Calculated properties

At the r²SCAN level, the (0 1 0) face of cotunnite-type EuCl2 (d_slab = 6.6 Å) shows a largest local magnetic moment (spin contribution) of 6.924 μB. At the r²SCAN level, Mo2VSe2Te4 in #156 (remark: doubtful: the moment doesn't fit the electron count, so bands are partly filled on this k-mesh) shows a largest local magnetic moment (spin contribution) of 1.266 μB. At the WC level, Rb2MnF5 in #123 shows a largest local magnetic moment (spin contribution) of 3.281 μB. In the lab, it shows an ordered moment of 3.3 μB (for Mn, neutron powder diffraction). According to LDA+U, CsH4MnO2F4 in C2/c has a largest local magnetic moment (spin contribution) of 3.745 μB. According to r²SCAN, a Cl substitutional on O (Cl(O)) (next to 1 Ta) in Ta2VO6 in #12 (1 out of 24) has a largest local magnetic moment (spin contribution) of 2.352 μB. At the HSE06 level, tetragonal rutile VO2 shows a largest local magnetic moment (spin contribution) of 1.019 μB. At the HLE16 level, the (0 0 1) face of ferropseudobrookite (FeTi2O5) (d_slab = 15.0 Å) shows a largest local magnetic moment (spin contribution) of 3.694 μB. According to r²SCAN, Re substituting for Si in Ba3SiO5 in I4/mcm (1 in 4) (remark: doubtful) has a largest local magnetic moment (spin contribution) of 0.398 μB. At the HISS level, the (001) surface of CrAsTe in P213 (6.3 Å film) shows a largest local magnetic moment (spin contribution) of 3.392 μB. According to r²SCAN, MgMn2P2O8F2 in P-1 has a largest local magnetic moment (spin contribution) of 3.482 μB. According to r²SCAN, the (10-10) face of FrMnBr3 in #194 (d_slab = 13.2 Å) (remark: not the ground state) has a largest local magnetic moment (spin contribution) of 4.594 μB. According to PBEsol, a neutral vacant Fe site (Va(Fe)) in SrLaFeSnO6 in #7 (40 atoms per supercell) (remark: not the ground state) has a largest local magnetic moment (spin contribution) of 3.076 μB. At the PBEsol level, a Hf substitutional on Sc (Hf(Sc)) in Sc3MoO6 in #148 (1 out of 12) shows a largest local magnetic moment (spin contribution) of 1.744 μB. According to r²SCAN, Nb substituting for Hf in Sr2HfSnO6 in P21/c (1 in 4) (remark: doubtful) has a largest local magnetic moment (spin contribution) of 0.542 μB. At the r²SCAN level, TiMn2O6 in P-31m (remark: not the ground state) shows a largest local magnetic moment (spin contribution) of 2.580 μB. At the HSE06 level, the (11-20) face of CaPuO4 in #166 (d_slab = 3.8 Å) shows a largest local magnetic moment (spin contribution) of 2.000 μB. At the PBEsol level, RbCrSe2 in R-3m shows a largest local magnetic moment (spin contribution) of 2.991 μB. According to HSE06, the (1 1 0) face of Mn2FePdNi2 in #99 (d_slab = 3.9 Å) has a largest local magnetic moment (spin contribution) of 4.369 μB. At the HISS level, a thin film exposing the (010) face of Fe2PVO7 (film thickness ca. 8 Å, Miller–Bravais indices {11-20} in the hexagonal parent, S substitution at the outermost O positions) shows a largest local magnetic moment (spin contribution) of 3.505 μB. At the N12 level, CaRuO4 in I41/amd shows a largest local magnetic moment (spin contribution) of 0.951 μB. According to PBEsol, Mn2FeC6N6 in #162 has a largest local magnetic moment (spin contribution) of 4.173 μB. At the HISS level, ordered Hf0.8Zr0.2Co in #123 shows a largest local magnetic moment (spin contribution) of 1.728 μB. At the HSE06 level, the (0 0 1) face of K2PuCl6 in #12 (d_slab = 12.0 Å) shows a largest local magnetic moment (spin contribution) of 3.951 μB. According to PBEsol+U, TiMnO4 in I-4m2 has a largest local magnetic moment (spin contribution) of 3.059 μB.